Compound; Symmetry; System; measured; Theory; Remark; Result
ordered In0.5Ga0.5P0.5Sb0.5; R3m; -; -; WC; -; calculated band-gap energy 0.00 eV
SnGe2O6; C2; C2 ordered phase, 67% dissimilar pairs; -; PBE; -; cell volume per atom 15.6 Å3/atom
ordered In0.4Ga0.6Sb; R3m; (0001) in-plane biaxial strain of -2%; -; PBE; -; strain perpendicular to the (0001) plane 1.056 %
Li2MgPb; Fm-3m; in the Li2CdPb lattice; -; LDA; without LO-TO splitting; maximum zone-center phonon frequency (no LO-TO splitting) 349 cm⁻¹
WPtPd; Imm2; -3.6% biaxial strain in (001), no Poisson relaxation; -; r2SCAN; -; calculated band-gap energy 0.00 eV
ZrSiO4 (zirconium orthosilicate); P4/mmm; -; ZrSiO4 (I41/amd): volume = 10.94 Å³/atom (diffraction); SevenNet-l3i5 (machine-learned potential); -; cell volume per atom 9.6 Å3/atom
Lu3ScAg4; Im-3m; -; -; PET-MAD-S 1.6 (machine-learned potential); -; "Hill shear modulus 33.73 GPa; VRH Young's modulus 87.54 GPa; elastic stiffness constant C11 102.9 GPa; elastic stiffness constant C12 56.63 GPa; elastic stiffness constant C44 43.43 GPa"
willemite-II Si3N4; I-43d; -; "Si3N4 (P63/m): Young's modulus = 310 GPa (ceramic, hot-pressed, Si3N4 > 95%), Poisson's ratio = 0.27 (ceramic, 298 K, hot-pressed with Y2O3 sintering aid); Si3N4 (phase not stated): Knoop hardness = 1720 kgf/mm², longitudinal speed of sound = 11 km/s (ceramic, 298 K, hot-pressed); Si3N4 (β, P63/m): shear modulus = 122 GPa (ceramic, hot-pressed, directional average)"; CHGNet 0.3.0 (machine-learned potential); -; "Hill shear modulus 123.2 GPa; VRH Young's modulus 312.1 GPa; energy relative to the P63/m phase 79.00 meV per atom; ν_VRH 0.267; Vickers hardness predicted by an empirical model 18.60 GPa; polycrystalline longitudinal sound velocity 10.65 km/s"
ordered CdS0.25Se0.25Te0.5; Pm; -; -; PBE; -; "min. Cd–1NN distance 2.571 Å; largest Cd–ligand distance in the first coordination shell 2.869 Å"
alpha-hafnium metal; -; -; a = 3.198, c = 5.061 Å (α, A3), density = 13.28 g/cm³ (298 K, from structural data); PBE; -; "a-axis lattice constant 3.210 Å; unit-cell parameter c 5.066 Å; density ρ 13.11 g/cm3; average distance from each atom to its closest neighbor 3.139 Å"
Ni3GeSi2; Pm; +2% uniaxial strain along [001], other dimensions held; -; SevenNet-0 (machine-learned potential); -; "ΔE vs. the undeformed cell 3.355 meV per atom; longitudinal stress in uniaxial tension (+) or compression (−) 4.294 GPa"
Sm2YCdZn4; R-3m; -2% [0001] uniaxial strain; -; PBE; -; "density of states within about 0.2 eV of the Fermi energy 1.827 states/eV per atom; spin polarisation in the vicinity of the Fermi level 69.66 %; maximum atom-resolved spin moment 5.575 μB"
CaCrNbO5; C2/c; -; -; PBE+U; -; E_form -2.82 eV per atom
LaScTa2O8; Cm; (001) in-plane biaxial strain of +1%; -; MACE-MPA-0 (machine-learned potential); -; "ΔE vs. the undeformed cell 1.962 meV per atom; average in-plane stress (tensile positive) 2.238 GPa"
BiGaO3; I4/mcm; -; -; PBE; -; electron band mass 0.26 m_e
ordered GeSe0.5Te0.5; -; two-dimensional (2D) nanosheet; -; rev-vdW-DF2; -; E_vac − E_CBM 3.86 eV
TiVO4; I-4m2; started as I-4m2; -; r2SCAN+D3(BJ)-ATM; doubtful: it includes the strain energy of another functional's geometry; E_form -2.93 eV per atom
α-cristobalite silicon dioxide; P41212; -; -; SevenNet-0 (machine-learned potential); -; energy relative to the C2 phase -38.62 meV per atom
Ge2ZrO6; Immm; -; -; mBJ; -; direction-averaged hole mass m_h (harmonic mean) 1.621 m_e
GeSiO4; P321; -2.4% biaxial strain in the (0001) plane, other dimensions held; -; r2SCAN; -; calculated band-gap energy 4.69 eV
ordered NiGe0.5Si0.5; Pmn21; +2% biaxial strain in (010), no Poisson relaxation; -; PBE; -; "density of states within about 0.2 eV of the Fermi energy 0.333 states/eV per atom; ΔE vs. the undeformed cell 9.620 meV per atom; average in-plane stress (tensile positive) 5.914 GPa"
ordered Ga0.75Al0.25P0.75Sb0.25; P3m1; -; -; PBEsol; -; cell volume per atom 22.2 Å3/atom
Ni2MoWSi8; C222; -; -; TPSS; doubtful: it includes the strain energy of another functional's geometry; E_form -0.08 eV per atom
YPb2NbO6; Amm2; -; -; PBEsol; -; E_form -2.35 eV per atom
CsRbLi4Cl6; C2/m; -1% biaxial strain in the (001) plane; -; PBE; -; "largest Rb–ligand distance in the first coordination shell 4.425 Å; strain perpendicular to the (001) plane 0.456 %"
Ca4As2Se; P-6m2; -; -; r2SCAN; -; direction-averaged hole mass m_h (harmonic mean) 0.990 m_e
ordered Hf0.5Ti0.5B; R-3m; -; -; PET-OMAD-S (machine-learned potential); -; cell volume per atom 12.5 Å3/atom
SnNbGe2; Pmm2; -; -; PBEsol; -; "density of states within about 0.2 eV of the Fermi energy 0.377 states/eV per atom; mean Fermi speed 3.531 10⁵ m/s"
chalcopyrite CuAlSe2; I-42d; -; volume = 21.54 Å³/atom (diffraction); PBEsol; -; cell volume per atom 21.3 Å3/atom
ordered PbS0.25Se0.25Te0.5; R3m; -; -; LDA; doubtful: the gap is so narrow that the bands may be inverted; direction-averaged hole mass m_h (harmonic mean) 0.090 m_e
GeCSi6; R3; -; -; PBEsol; -; density of states within about 0.2 eV of the Fermi energy 0.131 states/eV per atom
ZrSiC2; R3m; -; -; WC; -; lowest optical phonon frequency at Γ (imaginary shown as negative) 129.9 cm⁻¹